Q: What does TM give for Ta2NbWS6 (space group R3, No. 146)?
A: The near-Fermi-level density of states (DOS, window half-width ≈ 0.2 eV) is 0.561 states/eV per atom.

Task: estimate the r2SCAN result for InAlN2 (space group R3m).
Answer: atomic volume 12.9 Å3/atom

Q: What does HSE06 give for Nb4Cu3 (space group P6/mmm, No. 191)?
A: The calculated energy band gap is 0.00 eV.

Task: estimate the LDA result for CaCuO2 (space group P4/mmm, No. 123) ([110] axis strained by +1.5%, remaining dimensions unchanged) (remark: without LO-TO splitting).
Answer: highest Γ-point phonon frequency 605 1/cm
When CaCuO2 (infinite-layer, P4/mmm) is measured, the highest zone-centre phonon is 573 cm⁻¹ (film, 300 K, infrared reflectivity).

Q: What does LDA give for ScAuO3 (space group Cmmm, No. 65)?
A: The atomic volume is 12.4 Å3/atom.

Q: What does HSE06 give for PdPt2Bi2 (space group R-3m, No. 166) (+1% (0001) biaxial strain)?
A: The calculated energy band gap is 0.00 eV.

Task: estimate the SevenNet-0 (machine-learned potential) result for Ta2AsP (space group Imm2, No. 44).
Answer: atomic volume 16.9 Å3/atom

Q: What does HSE06 give for SrMgZnIn2 (space group I-4m2, No. 119) (remark: doubtful: it includes the strain energy of another functional's geometry)?
A: The ΔEf is -0.30 eV per atom.

Task: estimate the r2SCAN result for BSe (space group P-3m1, No. 164).
Answer: calculated minimum direct energy gap 3.423 eV

Q: What does r²SCAN+D3(BJ)+SOC give for Al4Sb3N (space group Cm)?
A: The near-Fermi-level density of states (DOS, window half-width ≈ 0.4 eV) is 0.181 states/eV per atom.

Q: What does MACE-MPA-0 (machine-learned potential) give for RbBa2SbO (space group P4/mmm, No. 123)?
A: The ΔEf is -1.43 eV per atom.

Q: What does PBEsol give for Sn2STe (space group R-3m, No. 166) (cell parameters taken from Pb2STe) (remark: without LO-TO splitting)?
A: The highest Γ-point phonon frequency is 193 1/cm.